Simulation summary

crystal, space group, system, functional, remark, result, experimental value
B-Nb2O5, C2/c, "B on O's site, on the 8f site with 2 Nb neighbours at a mean 1.94 Å", HSE06 hybrid DFT, this charge state isn't settled, distance between B and its nearest neighbor O in the +5 charge state 1.37 Å; boron displacement from the lattice site in the +5 charge state 1.90 Å; distance between B and its nearest neighbor O in the +4 charge state 1.36 Å; boron displacement from the lattice site in the +4 charge state 1.93 Å, -
amorphous In-Ga-Zn-O (In:Ga:Zn = 1:3:6), -, "Ga atom (bonded to 5 O; 3.45 Å from the defect) at interstitial H (charge +1; as a hydroxyl; nearest metals Zn at 2.5 Å, Ga at 2.7 Å, In at 2.8 Å, Zn at 3.0 Å and Zn at 3.1 Å)", LAK on r2SCAN geometries, such values missed their lab check; a learned potential made the glass, ⁷¹Ga C_Q -7.7 MHz, -
In3AlAs4, "P-43m, No. 215", "silver incorporated on the indium sublattice, an ordered alloy", HSE06 hybrid DFT, "spin-orbit coupling matters here, and is left out; may be too deep; less sure for a partly filled d or f shell", charge-state transition level (0/-1) referenced to the VBM 0.35 eV; charge-state transition level (0/-1) under the CBM 0.69 eV, -
hexagonal lanthanum oxide, "P-3m1, No. 164", "tin incorporated on the lanthanum sublattice, charge 0, spin 1/2, about C3v symmetry, nucleus: La with 7 O at 2.35 to 2.78 Å, 6.43 Å from the atom with the most spin", r2SCAN on HSE06 geometries, this charge is never the stable one; the isotropic part lacks core polarization, ¹³⁹La isotropic hyperfine coupling constant 9.37 MHz; ¹³⁹La dipolar hyperfine term A_dip (A∥ = A_iso + 2A_dip) 0.31 MHz, -
O interstitial near the amorphous ZrO2/amorphous SiO2 interface, -, "0.8 Å into the amorphous ZrO2 from interface 1, bonded to 2 O at charge +2, bonded to 3 Zr at charge -2, Fermi level at the VBM of amorphous ZrO2, against O2 molecules", HSE06 hybrid DFT, one site in one model; not converged with the cell's size; its depth differs with its charge; not checked against measurements, formation energy (q = +2) -1.62 eV; formation energy (q = -1) 3.29 eV, -
amorphous In-Zn oxide (In:Zn = 5:1), -, "O atom (bonded to 3 In; 3.27 Å from the defect) at interstitial H (charge +1; as a hydroxyl; nearest metals In at 2.4 Å, In at 2.6 Å, Zn at 2.8 Å, In at 2.8 Å and In at 2.8 Å)", LAK on r2SCAN geometries, such values missed their lab check; a learned potential made the glass, ¹⁷O quadrupole coupling constant (C_Q) 3.72 MHz, -
HZO (HfZrO4), "Pc, No. 7", "sulfur incorporated on the oxygen sublattice, polar orthorhombic phase, Hf and Zr in alternate (001) planes, charge +1, spin 1/2, on the O site with 2 Hf and 1 Zr at a mean 2.11 Å, about C1 symmetry, nucleus: O with 2 Zr at 2.05 to 2.14 Å and 1 Hf at 2.14 Å, 3.02 Å from the atom with the most spin", HSE06 hybrid DFT, this charge is never the stable one, ¹⁷O principal hyperfine coupling constant (smallest in magnitude) -3.25 MHz; intermediate-magnitude principal value of the ¹⁷O hyperfine tensor -3.35 MHz; principal component of A(¹⁷O) with the largest absolute value -12.4 MHz; core correction A1c to the ¹⁷O Fermi-contact hyperfine coupling 2.35 MHz, -
regular Si-Si bond near the interface of SiO2 on relaxed Si0.75Ge0.25(001), -, "1.3 Å into the Si0.75Ge0.25 from interface 2, at a site bonded to 2 O + 2 Si, Fermi level at the VBM of Si0.75Ge0.25", HSE06 hybrid DFT, one site in one model; not checked against measurements, "formation energy from the neutral site as built, charge 0 0.00 eV", -
"bare α-quartz SiO2(0001), closed by siloxane bridges", -, "gain peak (mostly the antisymmetric C-H stretch of CH3 bonded to N; the lower in wavenumber of 2 such) in the infrared difference spectrum (after less before, reacting groups only, field normal to the surface, 20 cm-1 line width) of the step SiMe3(NMe2) → SiMe3* + NMe2*, 1.4 nm² cell", r2SCAN+rVV10, not checked against measurements; the product may have lower forms, ΔIIR gained per cell (equal-height single line) 23 km/mol, -
amorphous In-Ga oxide (In:Ga = 1:5), -, "O atom (bonded to 1 In and 3 Ga; to 1 In and 2 Ga without the defect; 3.92 Å from the defect) at an O vacancy (charge +2; the missing O was bonded to 3 Ga; nearest metals Ga at 1.9 Å, Ga at 2.2 Å, Ga at 2.8 Å, Ga at 3.0 Å and Ga at 3.3 Å)", r2SCAN meta-GGA, such values missed their lab check; a learned potential made the glass; includes a lasting rearrangement of the glass, ¹⁷O quadrupole coupling constant (C_Q) -2.18 MHz; EFG asymmetry parameter η 0.58, -
"OH⁻ etching of the Si–As bond of SiF3–AsH2 in water, a cluster representation of arsenic-doped silicon", -, "3 further explicit waters, etchant at 1 mol/L, associative path", ωB97M-V/SMD//B3LYP-D4, this method missed its lab check, electronic energy ΔE of transition state 4 (H transfer) with respect to the free reactants -80.8 kJ mol⁻¹; electronic energy change from the isolated reactants to the product complex -215.1 kJ mol⁻¹, -
Nb substituting for one Ni atom in the outermost layer of the ferromagnetic Ni(100) surface, -, -, rev-vdW-DF2, this method missed its lab check on pure metals, "formation energy of substitutional Nb on the Ni site, referenced to solid Nb and ferromagnetic solid Ni -0.71 eV; energy of the impurity at this site relative to the same kind of site 5.2 Å deep (negative means more stable here) 0.08 eV", -
Cl2 on clean Pt(111), -, "coverage 0.94 per nm², reacted: split into 2 × Cl (on Pt), 1 Cl-Cl bond opened", rev-vdW-DF2, the same calculation in r2SCAN+rVV10 missed its lab check, adsorption energy of the reacted state relative to the gas-phase molecule (negative if exothermic) -2.76 eV, -
monoclinic hafnium oxide, "P21/c, No. 14", "complex of carbon incorporated on the oxygen sublattice and sulfur incorporated on the oxygen sublattice, charge +2, on the O site with 3 Hf at 2.04 to 2.14 Å", r2SCAN meta-GGA, -, "O Bader charge (one atom, 4.2 Å from the defect center) -1.28 e; O Bader charge (one atom, 5.0 Å from the defect center) -1.32 e", -
oxygen-vacancy–nitrogen complex near the interface of m-HfO2(001) grown on a-SiO2, -, 0.8 Å into the monoclinic HfO2 from interface 2, HSE06 hybrid DFT, one site in one model; the passivant doesn't stay bonded at the defect; this method missed its lab check, "Fermi-contact term A_iso for N-14, atom of highest spin density, q = +4 37.1 MHz", -
the gas-phase ligand exchange HfF4 + SiCl(CH3)3 → HfClF3 + SiF(CH3)3, -, -, r2SCAN-D4//ωB97X-D3(BJ), not checked against measurements, H(products) − H(reactants) at 298 K -18.9 kJ mol⁻¹, -
"3-atom Pd cluster on clean Ge(100), p(2×2) asymmetric-dimer reconstruction", -, "lowest form found, including any reaction with the surface", r2SCAN+rVV10, "an atom lies within the surface; the lowest form lies wholly beneath the top layer; it reacts with the surface, and a lower structure may well be missing", "shortest Pd-Pd bond length in the cluster 2.84 Å; min. distance to a surface germanium atom 2.44 Å; net atomic charge summed over the cluster, Bader method -1.07 e; net Hirshfeld spin moment of the cluster 0.0 μB; cluster/support interaction energy with the isolated cluster kept at its adsorbed geometry (positive for attraction) 10.69 eV", -
one F atom on free-standing graphene with a six-atom hole (one ring) whose 6 rim atoms are replaced by O, -, at the transition state for passing through, r2SCAN+rVV10, an electronic state is unsure; the spin state depends on the k-mesh, total spin moment Ms 0.19 μB, -
"vacancy-compensated C-doped Hf0.5Zr0.5O2 in the antipolar Pbca phase (anion sites 1.56% C, O sites 1.56% vacant)", -, "stress-free, one quasi-random Hf16Zr16CO62 cell", r2SCAN+rVV10, not checked against measurements, shortest edge length of the pseudo-cubic unit cell 5.019 Å; intermediate-length cell edge in the pseudocubic setting 5.088 Å; maximum pseudocubic lattice parameter 5.242 Å, -
polar Pca2₁ HfO2 containing Be on 3.12% of cation sites together with compensating O-site vacancies on 1.56% of O sites, -, "clamped to the polar phase's (001) plane at +2% biaxial strain, in its own lowest orientation, one quasi-random Hf31BeO63 cell", r2SCAN+rVV10, -, effective coordination of Be atoms 3.0; mean bond length of beryllium atoms 1.578 Å; effective coordination of Hf atoms 6.5; mean bond length of hafnium atoms 2.133 Å; effective coordination of O atoms 3.2; mean bond length of oxygen atoms 2.109 Å, -
V_O near the interface of an amorphous Al2O3 layer on bixbyite In2O3(001), -, "2.5 Å into the bixbyite In2O3 from interface 2, at a site bonded to 4 In", r2SCAN meta-GGA, one site in one model; one charge is only metastable; the same calculation in HSE06 missed its lab check, ε(+2/+1) relative to the valence band maximum of bixbyite In2O3 1.89 eV; ε(+1/0) relative to the valence band maximum of bixbyite In2O3 2.03 eV, -
4H-silicon carbide, -, "complex of a carbon-on-silicon antisite and gallium incorporated on the silicon sublattice, 4H polytype, charge 0, spin 1/2, on the hexagonal site of Si and the quasi-cubic site of Si, about Cs symmetry, nucleus: C with 4 C at 1.59 to 1.68 Å, part of the defect, 1.59 Å from the atom with the most spin", HSE06 hybrid DFT, -, ¹³C Fermi contact term a -17.6 MHz; axial component b of the carbon-13 hyperfine tensor (A∥ = a + 2b) 0.92 MHz; ∫(ρ↑ − ρ↓) dV over the atom's Voronoi cell -0.004 electrons; PAW-sphere s spin population of the atom -0.003 electrons; site-projected net spin of p character (PAW sphere) -0.007 electrons, -
amorphous indium-zinc oxide (2:1 In:Zn), -, H on metal at an O vacancy holding two H (charge 0), r2SCAN meta-GGA, "such values missed their lab check, which had only other elements; a learned potential made the glass; some sites aren't minima in HSE06; some sites include a lasting rearrangement of the glass", "avg. absolute ²H QCC (C_Q, 16 sites) 0.055 MHz; lowest absolute value of C_Q(²H) across 16 sites 0.034 MHz; maximum magnitude of the ²H quadrupolar coupling constant C_Q over 16 sites 0.076 MHz; 1σ spread in the magnitude of C_Q(²H) across 16 sites 0.011 MHz; magnitude of the ²H quadrupole coupling constant C_Q (e²qQ/h), mean of 10 sites bonded to 2 In 0.053 MHz; size of the quadrupole coupling C_Q of ²H, mean over the 3 sites where it's bonded to 1 In and 1 Zn 0.064 MHz", -
bare wurtzite ZnO(10-10), -, "ordered monolayer of the thiol C12H10S (R-SH → RS* + H*, R = biphenyl-4-yl, H* on a surface anion), 3.98 molecules per nm², 2 per cell", rev-vdW-DF2, this kind of calculation missed its lab check; such changes were mostly too negative, "ΔWF upon coating (vacuum-level offset, band bending not included) -0.53 eV", -
(0001) Al0.25Ga0.75N capped with Al2O3, -, Al atom (bonded to 4 O at 1.77 to 1.90 Å and 1 F at 1.96 Å; bonded to the added F; 1.8 Å into the amorphous Al2O3 from the interface at the Ga face (0001) of Al0.25Ga0.75N) at a Ga dangling bond (backed by three N) with added F (charge 0; 0.2 Å into the Al0.25Ga0.75N from the interface at the Ga face (0001) of Al0.25Ga0.75N) in a stack, HSE06 ΔSCF, atoms' shifts narrowly missed their lab check; one small model of the interface; the glass has partly ordered; the frozen core made Al's shifts 12% off in test molecules, Al 2p core-level shift relative to the same atom in the defect-free structure 0.04 eV, -
amorphous gallium-zinc oxide (5:1 Ga:Zn), -, "O atom (bonded to 2 Ga and 1 Zn; 3.53 Å from the defect) at interstitial H (charge +1; as a hydroxyl; nearest metals Ga at 2.5 Å, Ga at 2.5 Å, Ga at 2.8 Å, Zn at 3.1 Å and Zn at 3.3 Å)", HSE06 on r2SCAN geometries, such values missed their lab check; a learned potential made the glass, ¹⁷O quadrupole coupling constant (C_Q) 5.37 MHz, -
fluorinated anatase TiO2(101) carrying 10.3 F/nm², -, "reaction Ti(NMe2)3* + F* + HNMe2(g) → Ti(NMe2)4* + HF(g) at a top Ti atom (originally bonded to 4 O and 2 F), 1.16 nm² cell", rev-vdW-DF2//r2SCAN+rVV10, not checked against measurements; a state may be metastable, reaction energy of the ligand uptake step 1.95 eV, -
bare (111)-oriented silver surface, -, "ordered monolayer of the sulfonic acid C6H6O3S (R-SO3H → RSO3* + ½ H2, R = phenyl), 3.97 molecules per nm², 2 per cell", BEEF-vdW on rev-vdW-DF2 geometries, not checked against measurements, monolayer formation energy per molecule from the uncoated substrate and the vapor (negative values favorable) -0.82 eV; substrate work function before coating 4.67 eV, -
Ni3Sn4, "C2/m, No. 12", "Ni3Sn4-type structure, axes b < c < a, β = 105°", DFT (PBEsol), -, "unit cell dimension a 12.111 Å; lattice constant b 4.037 Å; unit-cell parameter c 5.188 Å; ∠(a, c) 105.26 °", "a = 12.214, b = 4.06, c = 5.219 Å (diffraction, on the paper's own axes)"
monoclinic arsenic triselenide, -, "rhodium incorporated on the arsenic sublattice, on the 4e site with 3 Se neighbours at a mean 2.42 Å", r2SCAN+rVV10, the spin is unsure, "number of unpaired electrons per defect of charge +1 1; number of unpaired electrons per defect of charge 0 0.0; number of unpaired electrons per defect of charge -1 1; number of unpaired electrons per defect of charge -3 1; number of unpaired electrons per defect of charge -4 0.0; Rh site-projected magnetic moment inside the PAW augmentation sphere, defect charge -1 0.51 μB", -
gas-phase abstraction Al(CH3CH(CH3)O)(CH3)2 + H → Al(CH3CH(CH3)O)(CH2)(CH3) + H2, -, -, PW6B95-D3(BJ)//ωB97X-D3(BJ), the same calculation in ωB97M-V missed its lab check on activation energies, "Δ‡H at 298 K (doublet PES, referenced to separated reactants) 21.6 kJ mol⁻¹", -
amorphous gallium-zinc oxide (1:5 Ga:Zn), -, "Ga atom (neighbours O at 1.83, 1.83 and 1.85 Å; H at 1.61 Å; nearest metal Zn at 2.89 Å; 1.61 Å from the defect) at an O vacancy holding two H (charge +2; as one H on metal and a hydroxyl; the missing O was bonded to 1 Ga and 3 Zn; nearest metals Ga at 1.8 Å, Zn at 1.9 Å, Zn at 2.5 Å, Ga at 3.2 Å and Zn at 3.2 Å)", r2SCAN ΔSCF, "not checked against measurements; a learned potential made the glass; without the cell's charged background, about 0.2 eV higher per unit of positive charge", Ga 2p core-level binding energy shift relative to the Ga average in the defect-free film 0.40 eV, -